DFT results

Within PBEsol, the (100) surface of Si3CGe2 [I-4m2] (3.6 Å film) is found to have a conduction band minimum below the vacuum level of 4.23 eV. The (11-20) surface of In3P2As [P3m1] (4.2 Å film) was studied in PBE, where its conduction band minimum below the vacuum level equals 3.64 eV. A sheet of MgPb3I8 [P2/m] (1 layer) was studied in PBEsol+D3, where its conduction band minimum below the vacuum level equals 3.41 eV. An ultrathin sheet of Mo₃S₄Se₂ [Cm, No. 8] (1-layer) was studied in PBE+D3(BJ) (remark: doubtful), where its conduction band minimum below the vacuum level equals 4.26 eV. Within HSE06@PBE, ordered Sn₀.₅Ge₀.₅Te (010) [Cm, No. 8] (12.9 Å thick) is found to have a conduction band minimum below the vacuum level of 3.89 eV. ordered Mg₀.₅Zn₀.₅Se (11-20) [P3m1, No. 156] (6.1 Å thick) was studied in LDA, where its conduction band minimum below the vacuum level equals 3.81 eV. cesium fluorosilicate (110) [Fm-3m, No. 225] (9.4 Å thick) was studied in HSE06@PBE, where its conduction band minimum below the vacuum level equals 1.16 eV. Within PBE, ordered Hf₀.₅Zr₀.₅O₂ (010) [P2₁/m, No. 11] (5.4 Å thick) is found to have a conduction band minimum below the vacuum level of 2.47 eV. The (100) surface of HfO2 [P42/nmc] (7.2 Å film) was studied in LDA, where its conduction band minimum below the vacuum level equals 2.57 eV. Experimentally, HfO2 (phase not stated) has an electron affinity of 2.7 eV. Within HSE06@PBE, an ultrathin sheet of Zn₂PCl (remark: doubtful) is found to have a conduction band minimum below the vacuum level of 3.61 eV. germanium (001) (d_slab = 7.1 Å, hydrogen termination) was studied in MS2, where its conduction band minimum below the vacuum level equals 3.29 eV. Within PBE, ordered Ge₀.₅SiSn₀.₅C (100) [I-4m2, No. 119] (3.5 Å thick) is found to have a conduction band minimum below the vacuum level of 3.71 eV. A sheet of Bi3SbS2Te4 [Cm] (1 layer) was studied in rVV10 (remark: doubtful), where its conduction band minimum below the vacuum level equals 4.48 eV. An ultrathin sheet of MoSTe [P-3m1, No. 164] (1-layer) was studied in optB88-vdW (remark: doubtful), where its conduction band minimum below the vacuum level equals 3.39 eV. Within PBE+D3, cadmium telluride (110) (6.9 Å thick) is found to have a conduction band minimum below the vacuum level of 3.67 eV. In experiments on CdTe (F-43m), the electron affinity is 4.28 eV. wurtzite gallium(III) arsenide (11-20) [P6₃mc, No. 186] (12.0 Å thick) was studied in r2SCAN, where its conduction band minimum below the vacuum level equals 3.80 eV. Measurements on GaAs (F-43m) find an electron affinity of 4.07 eV (300 K).